When cubic diamond (carbon) is calculated with BEEF-vdW, the volume per atom is 5.7 Å3/atom. Measurements on it find a volume of 5.67 Å³/atom (303 K, diffraction).

When Na2Ti2As2O (I4/mmm) is calculated with r2SCAN, the cohesive energy is 4.31 eV/atom.